DFT results

FeOCl in P4_2/m, no. 84 by r2SCAN+rVV10 → E_f -1.44 eV atom⁻¹; vs expt.: FeOCl (Pmmn): formation enthalpy -407.1 kJ/mol (298 K)
CaLa2Au3Pb3 in Imm2 by DFT (r2SCAN) → E_f -0.79 eV atom⁻¹
NbVO4 in I4_1, no. 80 by r2SCAN+rVV10 → E_f -2.85 eV atom⁻¹
kesterite-type Cu2ZnSnS4 by hybrid DFT (HSE06) → E_f -0.59 eV atom⁻¹; vs expt.: formation enthalpy -467.6 kJ/mol
Li2LaCuAs2 in C2/m by DFT (PBE) → E_f -0.82 eV atom⁻¹
Na2Cu2Mn3O10 in C2/m, no. 12 by r2SCAN+U → E_f -1.53 eV atom⁻¹
NaRuO3 in Pnna, no. 52 by DFT (r2SCAN) → E_f -1.40 eV atom⁻¹
NiGa2Se4 in P1, no. 1 by DFT (r2SCAN) → E_f -0.57 eV atom⁻¹
AuSiAsTe in I2_12_12_1, no. 24 by r2SCAN+rVV10 → E_f 0.04 eV atom⁻¹
Hf9Re4Al in P6_3/mmc, no. 194 by DFT (r2SCAN) → E_f -0.30 eV atom⁻¹
K4Ag5O10 in P2/m, no. 10 by DFT (r2SCAN) → E_f -0.63 eV atom⁻¹
Ta2O4ICl in C2/m, no. 12 by r2SCAN+rVV10 → E_f -2.53 eV atom⁻¹
FeRuSb4 in P2/m, no. 10 by DFT (r2SCAN) → E_f -0.10 eV atom⁻¹
NaBaPt4Ga2 in P-6m2 by DFT (r2SCAN) → E_f -0.61 eV atom⁻¹
K2Fe6O9 in C2, no. 5 by r2SCAN+U → E_f -1.56 eV atom⁻¹
Ag2SnTe2 in P-3m1, no. 164 by r2SCAN+rVV10 → E_f -0.12 eV atom⁻¹
NdMg7 in Pmmn, no. 59 by DFT (PBE) → E_f -0.06 eV atom⁻¹
CaCo2Ni3 in P6/mmm, no. 191 by DFT (r2SCAN) → E_f 0.04 eV atom⁻¹
UO in R-3m, no. 166 by r2SCAN+U → E_f -2.41 eV atom⁻¹
LiBiS2 in P3m1 by DFT (PBE) → E_f -0.76 eV atom⁻¹
YAu3 in Pmmn, no. 59 by DFT (r2SCAN) → E_f -0.76 eV atom⁻¹
LaGdRhTe3 in Cmcm, no. 63 by DFT (r2SCAN) → E_f -1.37 eV atom⁻¹
rock-salt CsF by DFT (r2SCAN) → E_f -2.86 eV atom⁻¹; vs expt.: formation enthalpy -133 kcal/mol, or -2.88 eV/atom (298 K)
BaAlH3 in P2_1/m, no. 11 by DFT (r2SCAN) → E_f -0.44 eV atom⁻¹
WO2(TeO3) in C2 by r2SCAN+D4 → E_f -1.78 eV atom⁻¹
Gd2SbO4Cl in I4/mmm, no. 139 by r2SCAN+rVV10 → E_f -2.93 eV atom⁻¹
TaRuB in Pmma, no. 51 by DFT (PBE) → E_f -0.61 eV atom⁻¹
TiFeAs in P-62m by r2SCAN+rVV10 → E_f -0.70 eV atom⁻¹
BaAg2PbS3 in P2_1/m, no. 11 by hybrid DFT (HSE06) → E_f -0.88 eV atom⁻¹
TlCr2RuO8 in C2/m, no. 12 by DFT (r2SCAN) → E_f -1.59 eV atom⁻¹
LaThI in P6_3mc, no. 186 by r2SCAN+rVV10 → E_f -0.51 eV atom⁻¹
antiperovskite Lu3InN by DFT (PBEsol) → E_f -1.08 eV atom⁻¹